DFT results

PBEsol gives YCoZn4 in F-43m an energy of formation of -0.20 eV/atom.
r2SCAN-L gives C14 Laves phase TiCr2 a density of states within about 0.4 eV of the Fermi level of 0.771 states/eV per atom.
PBEsol predicts that Co1 Ir2 Pt1 in No. 99 (90-degree spiral spin configuration) has a mean distance to the nearest neighbour of 2.610 Å.
SevenNet-l3i5 (machine-learned potential) gives Cu7 Pt2 in No. 162 a volume of 12.8 Å³/atom.
PBEsol+DMFT gives Ni1 O1 in No. 87 (cell parameters taken from SnO) a largest lasting moment of a d shell in the paramagnet of 1.885 μB and a largest instantaneous moment of a d shell of 1.921 μB.
rSCAN gives H3 I1 Li1 N1 in No. 4 (remark: doubtful) a hole mass (harmonic mean over directions) of 1.148 m_e.
BEEF-vdW predicts that Cr1 Pt3 Se8 in No. 12 (remark: doubtful: it includes the strain energy of another functional's geometry) has an energy of formation of -0.34 eV/atom.
HSE06 gives F6 K1 Rh1 in No. 148 (biaxial ε_∥ = +1%, (10-10) plane) (remark: doubtful: the cells may differ in a second way, such as a distortion that only some of them made, so their differences needn't come from the stated change) a calculated band gap of 1.87 eV.
r²SCAN gives Ni2 Rh1 Ru7 in No. 156 a density of states within about 0.2 eV of the Fermi level of 0.960 states/eV per atom.
PBEsol predicts that Cs4 S3 Se2 Te1 in No. 9 (P1 ordering, 62% unlike pairs) has a mean electron mass of 0.54 m_e.
PET-OMAD-S (machine-learned potential) gives Ag2 As4 Cd2 La1 Sc1 in No. 156 (remark: without LO-TO splitting) a top optical phonon of 211 cm-1.
HSE06 gives Ge1 H6 Sr1 in No. 225 a volume of 16.3 Å³/atom.
PBEsol predicts that Au8 Bi1 In2 in No. 2 (biaxial ε_∥ = -0.8%, (100) plane) has a volume of 19.6 Å³/atom.
r²SCAN predicts that Cr1 Fe3 Li4 O8 in No. 10 (biaxial ε_∥ = -2.4%, (001) plane) has a lattice constant a of 4.963 Å, a lattice constant b of 5.730 Å, a lattice constant c of 5.142 Å, a density of 4.502 g/cm³, a mean distance to the nearest neighbour of 2.022 Å and a shortest distance from Li to its first shell of neighbours of 2.088 Å.
MS1 gives F6 K2 La1 Na1 in No. 124 an energy of formation of -3.24 eV/atom.
PBEsol predicts that Bi1 I6 Mg1 Na1 in No. 149 has an elastic constant C33 of 18.82 GPa, an elastic constant C44 of 5.05 GPa, a Poisson's ratio (Hill average) of 0.319, a longitudinal speed of sound in a polycrystal of 2.189 km/s, a transverse speed of sound in a polycrystal of 1.128 km/s and an elastic Debye temperature of 111.3 K.
r²SCAN gives Al1 As3 In2 in No. 44 a calculated smallest direct gap of 0.808 eV.
HSE06 gives As2 Ga2 S3 Te3 in No. 160 (cell parameters taken from Sb2Ga2S3Te3) a calculated band gap of 0.49 eV.
rVV10 gives C18H12F4 in No. 2 (uniaxial strain ∥ [010]: +1%) (remark: doubtful: the cell isn't fully relaxed) a volume of 9.9 Å³/atom. Measurements on unstrained C18H12F4 (P-1) find a volume of 10.41 Å³/atom (183 K, diffraction).
PBEsol predicts that Fe2 Ni3 Pt1 Re4 in No. 99 has a volume of 12.6 Å³/atom.
PBEsol predicts that Be3 Cd1 S4 in No. 215 has a density of 3.347 g/cm³, a mean distance to the nearest neighbour of 2.182 Å, a lattice constant a of 5.102 Å and a mean distance from the Cd site to its 4 nearest neighbours of 2.425 Å.
r²SCAN predicts that P4 Ta1 Ti3 in No. 5 (external pressure of 4 GPa) has a longest distance from P to its first shell of neighbours of 2.536 Å and a change in volume of -2.372 %.
r2SCAN+D3(BJ) gives CSe2 in Pbcn (remark: doubtful) a hole mass (harmonic mean over directions) of 0.805 m_e.
r²SCAN predicts that HfNi6Ge6 in P6/mmm (-1.5% biaxial strain in the (0001) plane) has a volume of 12.9 Å³/atom.